* LiV3O8 (lithium trivanadate) in P21/m, no. 11: r²SCANh lattice constant a 6.670 Å, lattice constant b 3.538 Å, lattice constant c 11.706 Å, cell angle β 104.80 degrees
* Mg2GeSe4 in Pnma, no. 62: r²SCAN0 calculated least direct gap 3.56 eV [measured: band gap 2.02 eV (orthorhombic, single crystal)]
* FeCr2O4 (ferrous chromite) in Fd-3m, no. 227: vdW-DF2 isotropic shear modulus 58.9 GPa, isotropic Young's modulus 157 GPa, isotropic Poisson's ratio 0.333, elastic constant C11 203 GPa, elastic constant C12 134 GPa, elastic constant C13 134 GPa [measured: shear modulus 104.9 GPa (chromite, spinel, single crystal, 298 K), C11 322.5 GPa (chromite, single crystal, 298 K), C12 143.7 GPa (chromite, single crystal, 298 K)]
* NiB in Cmcm: r²SCAN0 energy of formation -0.16 eV per atom [measured: formation enthalpy -46.4 kJ/mol (orthorhombic, 298 K)]
* orthorhombic zinc silicon nitride, geometry: r2SCAN: G0W0 and the Wannier-Mott model, for the lowest exciton, which may be dark or indirect (remark: estimated for the indirect exciton, with the direct one at 5.40 eV, and with the binding by the Wannier–Mott model) calculated optical gap 5.08 eV
* Li2SiO3 (dilithium metasilicate) in Cmc21, no. 36: DFT-PBE volume 10.1 Å³ per atom [measured: volume 9.83 Å³/atom (298 K, diffraction)]
* Bi3O4Cl in C2/c, no. 15: vdW-DF2 energy of formation -1.44 eV per atom
* CsCl-type TiFe: vdW-DF-cx net moment 0.00 μB per atom
* AlN (aluminium nitride): BEEF-vdW elastic constant C33 360 GPa, elastic constant C44 115 GPa, elastic constant C66 127 GPa [measured: C33 390 GPa, C44 118 GPa, C66 131 GPa (single crystal, ultrasonic pulse-echo)]
* LiZnN (lithium zinc nitride) in F-43m, no. 216: rev-vdW-DF2 energy of formation -0.37 eV per atom [measured: formation enthalpy -137 kJ/mol (powder, high-temperature oxide melt drop solution calorimetry)]
* BiCuOSe (bismuth copper selenium oxide) in P4/nmm, no. 129: DFT-r2SCAN lattice constant a 3.916 Å, lattice constant c 9.035 Å [measured: a = 3.921, c = 8.913 Å (298 K)]
* half-Heusler GdPdBi: HSEsol (remark: in its own antiferromagnetic order) net moment 0.00 μB per atom